Computed values

formula  symmetry  case  lab value  method  remark  result
NaLiVF$_{6}$  P1, #1  -  -  r²SCAN  -  maximum local spin moment 0.970 μ_B
ordered MnS$_{0.5}$Te$_{0.5}$  P3m1, #156  same cell size and shape as Cd$_{2}$STe  -  r²SCAN  -  maximum local spin moment 4.561 μ_B
Pb2TiRuO6  I4/m  -0.8% uniaxial strain along [001]  -  HSE06  -  maximum local spin moment 1.150 μ_B
GdCr4Al8  I4/mmm  -  -  PBE+U  -  maximum local spin moment 6.920 μ_B
CsCoP$_{3}$O$_{9}$  P1, #1  -  -  r²SCAN  -  maximum local spin moment 2.750 μ_B
K$_{2}$B$_{2}$VO$_{6}$  R-3m, #166  -  -  PBE+U  -  maximum local spin moment 1.050 μ_B
Sr$_{2}$InFeO$_{5}$  Ima2, #46  -  -  PBE+U  -  maximum local spin moment 4.210 μ_B
ordered Ba$_{0.5}$Sr$_{0.5}$MnO$_{3}$  P-6m2, #187  +1.2% axial strain in the [1-100] direction  -  LDA+U  not the ground state  maximum local spin moment 3.000 μ_B
GdZnPO  R-3m, #166  -0.5% axial strain in the [1-100] direction  -  PBEsol  -  maximum local spin moment 6.762 μ_B; strain energy 0.233 meV atom⁻¹; uniaxial tensile stress (negative in compression) -0.816 GPa
VCr$_{2}$AlO$_{6}$  R3, #146  (0001) in-plane biaxial strain of +2%  -  PBE+U  not the ground state  maximum local spin moment 3.049 μ_B
La$_{4}$AgCoO$_{8}$  Cmmm, #65  -  -  r²SCAN  -  maximum local spin moment 1.980 μ_B
V11ReB8  P2/m  -  -  PBE  -  maximum local spin moment 0.000 μ_B
SrCrFeO$_{4}$  Cmc2$_{1}$, #36  -  -  r²SCAN  -  maximum local spin moment 3.830 μ_B
CrSiTe3  -  sheet  -  PBE  -  maximum local spin moment 3.066 μ_B
K3Na11Co2O9  P3  -  -  r²SCAN  -  maximum local spin moment 2.580 μ_B
LiMn2S4  Fd-3m  -2.25% uniaxial strain along [110], other dimensions held  -  PBE  -  maximum local spin moment 2.436 μ_B; strain energy 2.684 meV atom⁻¹; uniaxial tensile stress (negative in compression) -2.436 GPa
Ru2Co2Cu3Al7  P4mm  at 3 GPa  -  PBE  doubtful  maximum local spin moment 0.277 μ_B
MgMnSe$_{2}$  P-4m2, #115  1.5 GPa  -  r²SCAN  -  maximum local spin moment 4.239 μ_B
Cu2CoSiS4  I-42m  -0.8% biaxial strain in the (001) plane  -  r²SCAN  -  maximum local spin moment 2.336 μ_B; strain energy 0.908 meV atom⁻¹; average of the two in-plane principal stresses (tension taken as positive) -0.937 GPa
Hf$_{2}$V$_{3}$Ge  P6$_{3}$/mmc, #194  -  -  PBE  -  maximum local spin moment 0.000 μ_B
NaAgMnF6  P42nm  -  -  PBE+U  -  maximum local spin moment 3.150 μ_B
BiMn$_{2}$SbO$_{6}$  R3, #146  FM state  -  PBE  -  maximum local spin moment 3.633 μ_B
La$_{2}$Mn$_{2}$O$_{3}$Se$_{2}$  I4/mmm, #139  -3% strain along [100], no Poisson relaxation  unstrained La2Mn2O3Se2 (I4/mmm): ordered moment = 4.223 μB (for Mn, 12 K, time-of-flight neutron powder diffraction)  PBEsol  -  maximum local spin moment 3.510 μ_B; strain energy 8.815 meV atom⁻¹; uniaxial tensile stress (negative in compression) -5.507 GPa
Mn$_{3}$Pb$_{2}$O$_{9}$  Cc, #9  -  -  r²SCAN  -  maximum local spin moment 3.540 μ_B